Calculated properties

According to PBEsol, monoclinic BaZrTi2O7 (space group C2) has a volume of 15.1 Å³/atom.

According to SCAN, orthorhombic SnGeO4 (space group Cmmm) has a formation energy of -1.85 eV/atom.

According to BLYP, rhombohedral AlBSb2 (space group R3m) ((10-10)-plane biaxial strain: +0.75%) has a density of states within about 0.2 eV of the Fermi level of 0.027 states/eV per atom.

According to N12, Sr2Al3GaSe8 (space group Pm) has a theoretical smallest direct gap of 2.860 eV.

At the MACE-MPA-0 (machine-learned potential) level, Bi2SeO6 (space group Ccce) shows a bulk modulus of 135 GPa.

According to GW (G0W0@PBE), scheelite calcium tungstate has a theoretical smallest direct gap of 6.066 eV.

According to r²SCAN+D3(BJ), triclinic BiSbS4 (space group P1) (P1-ordered, unlike-pair fraction 50%) has a formation energy of -0.37 eV/atom.

At the r²SCAN level, rhombohedral Sr8SnPbO12 (space group R-3) shows a volume of 15.8 Å³/atom.

At the PBEsol0 level, rhombohedral GeCl3 (space group R-3) (at a pressure of 2 GPa) shows a theoretical smallest direct gap of 5.676 eV and a median energy of the optical transitions of 10.89 eV.

According to r²SCAN+rVV10, orthorhombic Hf4TiW (space group Amm2) has a density of states within about 0.2 eV of the Fermi level of 1.088 states/eV per atom.

At the r²SCAN level, Ga2Al2NP3 (space group Cm) (+1% biaxial strain in the (100) plane) shows a volume of 17.8 Å³/atom.

According to PET-OMat-S (machine-learned potential), rhombohedral W4SO7 (space group R3) has an elastic constant C44 of 106.1 GPa, a Poisson's ratio (Hill average) of 0.303, a longitudinal speed of sound in a polycrystal of 5.731 km/s, a transverse speed of sound in a polycrystal of 3.045 km/s and an elastic Debye temperature of 440.3 K.

At the RPA@PBEsol level, NiAlSn (space group I4mm) (remark: doubtful: it includes the strain energy of another functional's geometry) shows a formation energy of -0.09 eV/atom.

At the PBEsol level, monoclinic Ca2BiTaO6 (space group C2/m) (remark: without LO-TO splitting) shows a highest zone-center phonon frequency of 751 cm-1.

At the r²SCAN level, monoclinic BiAsTe3 (space group P21/m) shows a lattice constant a of 7.266 Å, a lattice constant b of 4.210 Å, a lattice constant c of 11.29 Å, a density of 6.518 g/cm³, a mean distance to the nearest neighbour of 2.887 Å and a β of the conventional cell of 100.4 °.

At the PET-OMat-S (machine-learned potential) level, Nb4Au3 (space group P6/mmm) shows a volume of 18.2 Å³/atom.

According to HSE06, hexagonal RbKNaSb (space group P63mc) has a transverse speed of sound in a polycrystal of 1.794 km/s and an elastic Debye temperature of 173.3 K.

According to LDA, CsBe4Sb3 (space group P4/mmm) has a volume of 21.7 Å³/atom.

According to r²SCAN, hexagonal W4Ni3 (space group P6/mmm) has an elastic constant C33 of 598.6 GPa, an elastic constant C44 of 103.6 GPa and a Poisson's ratio (Hill average) of 0.403.

At the r²SCAN level, TcCuF6 (space group R-3) shows a lattice constant a of 4.917 Å, a lattice constant c of 13.91 Å, a density of 4.712 g/cm³, a mean distance to the nearest neighbour of 1.930 Å, a shortest distance from F to its first shell of neighbours of 1.913 Å and a longest distance from F to its first shell of neighbours of 2.043 Å.

At the LDA level, hexagonal zirconium monosulfide (ZrS) (space group P63mc) shows an energy relative to the P4/nmm structure of 451.7 meV/atom.

At the rigid-ion Morse (force field) level, CaSc2O4 (space group Pnma) (at 10 GPa) shows a volume of 11.3 Å³/atom. Experimentally, CaSc2O4 (Pnma) at ambient pressure has a volume of 11.80 Å³/atom (diffraction).

At the BEEF-vdW level, orthorhombic Hf7NbC2N2 (space group Pmm2) shows a formation energy of -0.89 eV/atom.

According to MACE-MPA-0 (machine-learned potential), tetragonal Sr3Ru2S7 (space group I4/mmm) has an elastic constant C44 of 17.46 GPa, a Poisson's ratio (Hill average) of 0.378, a longitudinal speed of sound in a polycrystal of 4.481 km/s, a transverse speed of sound in a polycrystal of 1.986 km/s and an elastic Debye temperature of 239.1 K.